Computed values

At the HSE06@PBE level, AuBiSSe (R3m, rhombohedral) (pressurized to 3 GPa) shows a theoretical E_g (direct) of 2.308 eV.
According to HSEsol, K2BaSi4 (Ima2, orthorhombic) ((001) biaxial strain, ε = +0.75%) has a theoretical E_g (direct) of 1.839 eV.
Experiment gives Si (Fd-3m) a volume of 20.02 Å³/atom (298 K, diffraction). According to vdW-DF-cx, hexagonal diamond Si (P6_3/mmc, hexagonal) has a mean atomic volume of 21 A^3/atom.
According to HSE03, a sheet of WMoS4 (+1% uniaxial strain in its plane, at right angles to a shortest lattice vector) has an ionization potential of 6.1 eV.
According to GGA-PBE, antifluorite Mg2Sn has a density of states within about 0.2 eV of the Fermi energy of 0.090 states/eV per atom.
According to SevenNet-l3i5 (machine-learned potential), MnFeCo3Ni3 (P4mm, tetragonal) has an E_form of 0.0 eV/atom.
According to WC, ordered Ga0.5Al0.5N (P3m1, trigonal) (P3m1 ordering, 50% unlike pairs) (remark: doubtful: it includes the strain energy of another functional's geometry) has a total energy with respect to the P3m1 configuration with 33% unlike-atom pairs of 1.075 meV/atom.
According to GGA-PBEsol, Cu2Cr2PAs (P4mm, tetragonal) has a magnetic moment per atom of 0.0 μB/atom.
According to PET-OMat-S (machine-learned potential), a freestanding sheet of WMoS2Se2 (under an in-plane biaxial strain of +2.25%) has an energy difference ΔE with respect to the unstrained lattice of 13.04 meV/atom and an average in-plane stress (tensile positive) of 2.958 N/m.
According to GGA-PBE, a sheet of In4Te2SeS (+0.75% uniaxial strain along a shortest lattice vector) (remark: doubtful) has an ionization potential of 5.3 eV.
According to GGA-PBE, Zn2GeSiN4 (P2_1, monoclinic) (remark: doubtful) has a hole effective mass m_h* harmonically averaged over directions of 0.846 m₀.
At the AM05 level, C15 CaNi2 (Fd-3m) (at 1.5 GPa) shows a mean atomic volume of 14 A^3/atom.
According to EAM (force field), Fe2PtPd3Ni6 (Pmm2, orthorhombic) has a mean atomic volume of 12 A^3/atom.
According to PBE+D3(BJ), ordered WS0.75Se1.25 (P3m1, trigonal) (P3m1 ordering, 10% unlike pairs) has a mean atomic volume of 19 A^3/atom.
At the DFT-LDA level, alpha-Ta2C (P-3m1, trigonal) ((0001) biaxial strain, ε = -1.2%) (remark: without LO-TO splitting) shows a highest phonon wavenumber at q = 0 (without LO–TO splitting) of 700 cm^-1.
According to PBE+D3(BJ), Cs3SbAsI9 (P3m1, trigonal) has an average electron effective mass of 0.23 m₀.
At the r²SCAN level, Nb2W3C2N3 (P-6m2, hexagonal) ((0001) biaxial strain, ε = +1%) shows a lattice parameter along the a axis of 2.961 Å, a unit-cell parameter c of 14.25 Å, a density ρ of 12.33 g cm⁻³, a mean nearest-neighbour distance of 2.192 Å, a shortest N–neighbor distance in the first coordination shell of 2.188 Å and a d_max from N to its first coordination shell of 2.251 Å.
Experimentally, Mg0.5Zn0.5O (alloy, P63mc) has a band gap of 4.5 eV (film). At the HSE06@PBE level, ordered Mg0.5Zn0.5O (P4/mmm, tetragonal) (-4.5% [100] uniaxial strain) shows a theoretical E_g (direct) of 4.543 eV.
Experimentally, Be (P63/mmc) has a = 2.27, c = 3.59 Å (hcp, 298 K) and a density of 1.83 g/cm³ (wire). At the GGA-PBEsol level, Be (P63/mmc) shows a lattice parameter along the a axis of 2.259 Å, a unit-cell parameter c of 3.547 Å, a density ρ of 1.910 g cm⁻³, a mean nearest-neighbour distance of 2.201 Å, a shortest Be–neighbor distance in the first coordination shell of 2.201 Å and a d_max from Be to its first coordination shell of 2.259 Å.
At the r²SCAN level, Ti2TaNbRu4 (P4/mmm, tetragonal) (+1% [110] uniaxial strain) shows a mean atomic volume of 15 A^3/atom.
According to SevenNet-l3i5 (machine-learned potential), TaCrN2 (P-3m1, trigonal) (remark: without LO-TO splitting) has a highest phonon wavenumber at q = 0 (without LO–TO splitting) of 466 cm^-1.
In the lab, unstrained AgCl (Fm-3m) shows a volume of 21.33 Å³/atom (diffraction). According to GFN1-xTB (tight binding), rock-salt AgCl ((001) biaxial strain, ε = -0.5%) has a mean atomic volume of 22 A^3/atom.
According to HSE, ordered AlP0.5As0.5 (R3m, rhombohedral) has a theoretical E_g (direct) of 2.912 eV.
According to WC, ordered KCl0.6Br0.4 (R-3m, rhombohedral) has a hole effective mass m_h* harmonically averaged over directions of 1.874 m₀.